At the r2SCAN+rVV10 level, Br3 Pa1 S1 [C2/m] shows a volume of 29.9 Å³/atom.
According to r2SCAN+rVV10, rubidium tetrabromozincate [P2_1/c] has a volume of 33.9 Å³/atom. Measurements on Rb2ZnBr4 (Pna21) find a volume of 35.64 Å³/atom (diffraction).
According to DFT-r2SCAN, CaPdPtAl2 [P4/nmm] has a volume of 18.7 Å³/atom.
According to r2SCAN+rVV10, Cs3Ta2Ni3S8 [C2] has a volume of 26.4 Å³/atom.
At the DFT-r2SCAN level, alpha-LiUO2(AsO4) shows a volume of 14.0 Å³/atom.
At the r2SCAN+rVV10 level, C7H13ClN2O [P-1] shows a volume of 8.9 Å³/atom. Measurements on C7H13ClN2O (P-1) find a volume of 9.50 Å³/atom (diffraction).
At the DFT-r2SCAN level, Ge1 Ir1 Mg2 [P6_3/mmc] shows a volume of 17.3 Å³/atom.
According to r2SCAN+U+rVV10, CsTl2MnBr8 [P2/m] has a volume of 31.4 Å³/atom.
According to r2SCAN+rVV10, Al1 F6 In1 [C2/m] has a volume of 11.8 Å³/atom.
According to r2SCAN+rVV10, As2 Ni1 Rb4 [R-3m] has a volume of 38.4 Å³/atom.
According to r2SCAN+U, Cu17 Mg7 O24 [Pmm2] has a volume of 9.9 Å³/atom.
According to DFT-r2SCAN, S4 Se3 Y8 [C2/m] has a volume of 23.5 Å³/atom.